DFT results

LuSc3Ga2Al2O12 in R3, #146
functional: GGA-PBE
average volume per atom: 10.7 Å3/atom

cesium lithium indium chloride Cs2LiInCl6 in R-3m, #166
functional: GGA-PBEsol
average volume per atom: 27.3 Å3/atom
measured: volume = 28.02 Å³/atom (diffraction)

scandium bismuth titanium oxide ScBiTi2O6 in R3, #146
functional: SevenNet-l3i5 (machine-learned potential)
average volume per atom: 11.9 Å3/atom

Cu2SeSO8 in Amm2, #38
functional: GGA-PBEsol
average volume per atom: 11.4 Å3/atom

FeNiSbBr in P3m1
functional: GGA-PBEsol
average volume per atom: 17.4 Å3/atom

Cd2STe in P-4m2, +1% biaxial strain in the (110) plane
functional: Stillinger-Weber (force field)
average volume per atom: 29.4 Å3/atom

ordered In1.5Al1.5N2P in P3m1, #156
functional: r²SCAN
average volume per atom: 16.0 Å3/atom

zinc-blende CdSe
functional: PBE+D3(BJ)
average volume per atom: 28.7 Å3/atom
measured: CdSe (P63mc): volume = 28.05 Å³/atom (diffraction)

cesium sodium yttrium chloride Cs2NaYCl6 in P4/mmm, #123, under 8 GPa pressure
functional: LDA
average volume per atom: 23.8 Å3/atom
measured: Cs2NaYCl6 (Fm-3m) at ambient pressure: volume = 30.97 Å³/atom (diffraction)

cesium gold copper bromide CsAuCuBr3 in Ama2, #40
functional: GGA-PBE
average volume per atom: 34.7 Å3/atom

SnPbSi4Ge6 in C222
functional: GFN1-xTB (tight binding)
average volume per atom: 25.1 Å3/atom

sodium osmium oxide NaOs2O6 in Fd-3m, #227
functional: GGA-PBEsol
average volume per atom: 14.1 Å3/atom